{"compound": "La2PdPtGe4", "space_group": "Amm2", "system": "1 + 1 superlattice", "method": "MACE-MPA-0 (machine-learned potential)", "maximum zone-centre vibrational frequency of the computational cell [cm^-1]": 221.8}
{"compound": "orthorhombic Mg₂Pd₃Au₃", "space_group": "Pmm2", "system": "1/1 SL", "method": "EAM (force field)", "maximum zone-centre vibrational frequency of the computational cell [cm^-1]": 316.1}
{"compound": "hexagonal BaSrNi₂S₆", "space_group": "P6̄m2", "system": "1/1 SL", "method": "MACE-MPA-0 (machine-learned potential)", "maximum zone-centre vibrational frequency of the computational cell [cm^-1]": 321.0}
{"compound": "orthorhombic ScAlTe₃", "space_group": "Imm2", "system": "1/1 SL", "method": "SevenNet-0 (machine-learned potential)", "maximum zone-centre vibrational frequency of the computational cell [cm^-1]": 342.8}
{"compound": "trigonal ScInAl₂Sb₄", "space_group": "P3m1", "system": "1/1 SL", "method": "SevenNet-0 (machine-learned potential)", "maximum zone-centre vibrational frequency of the computational cell [cm^-1]": 270.2}
{"compound": "orthorhombic AgC₂N₃", "space_group": "Cmcm", "method": "SevenNet-0+D3(BJ) (machine-learned potential)", "maximum zone-centre vibrational frequency of the computational cell [cm^-1]": 2333}
{"compound": "tetragonal Ni₂AgPb", "space_group": "I4/mmm", "method": "EAM (force field)", "maximum zone-centre vibrational frequency of the computational cell [cm^-1]": 161.4}
{"compound": "CsAuHgTeSe", "space_group": "Aem2", "system": "1 + 1 superlattice", "method": "PET-OMat-S (machine-learned potential)", "maximum zone-centre vibrational frequency of the computational cell [cm^-1]": 209.9}
{"compound": "cubic perovskite YAlO3", "space_group": "Pm-3m", "method": "DFT (PBEsol)", "maximum zone-centre vibrational frequency of the computational cell [cm^-1]": 797.1, "median optical transition energy [eV]": 8.034, "Voigt-Reuss-Hill Poisson ratio ν_VRH": 0.221, "speed of sound (longitudinal, polycrystalline) [km s⁻¹]": 8.693, "polycrystalline transverse sound velocity [km s⁻¹]": 5.203, "Debye characteristic temperature from elastic data [K]": 797.2, "experiment": "YAlO3 (Pnma): longitudinal speed of sound = 8.127 km/s (isotropic value from measured K); YAlO3 (perovskite structure, Pnma): transverse speed of sound = 4.57 km/s (polycrystal)"}
{"compound": "orthorhombic Cs₂Au₂TeSe", "space_group": "Amm2", "system": "1/1 SL", "method": "PET-OMAD-S (machine-learned potential)", "maximum zone-centre vibrational frequency of the computational cell [cm^-1]": 224.2}
{"compound": "monoclinic PNBrCl", "space_group": "Cm", "system": "1/1 SL", "method": "PET-MAD-S 1.6+D3(BJ) (machine-learned potential)", "maximum zone-centre vibrational frequency of the computational cell [cm^-1]": 1236}